Calculated properties

When Li2Ta2SeTe3 [P3m1] is calculated with r2SCAN meta-GGA, the V/N is 22 Å^3/atom.

When Au2Ag2Ga [P4/mbm] (-3% uniaxial strain along [110]) is calculated with r2SCAN meta-GGA, the V/N is 19 Å^3/atom.

When PtS [P4<sub>2</sub>/m, no. 84] is calculated with DFT (PBEsol), the V/N is 17 Å^3/atom. As measured, PtS (P42/mmc) has a volume of 18.36 Å³/atom (diffraction).

We ran SevenNet-0 (machine-learned potential) on CrHfF6 [I4/mmm] (at 6 GPa) and found that its V/N is 17 Å^3/atom.

When BaSrSbI [R3m, no. 160] is calculated with HSE06 hybrid DFT, the V/N is 43 Å^3/atom.

We ran OFR2 on Co4Ni3Pd [P-6m2] and found that its V/N is 11 Å^3/atom.

When HgCd<sub>2</sub>S<sub>2</sub>Te [P3m1, no. 156] is calculated with r2SCAN meta-GGA, the V/N is 29 Å^3/atom.

We ran SevenNet-0 (machine-learned potential) on Sr<sub>4</sub>Sn<sub>3</sub>O<sub>10</sub> [I4/mmm, no. 139] and found that its V/N is 15 Å^3/atom.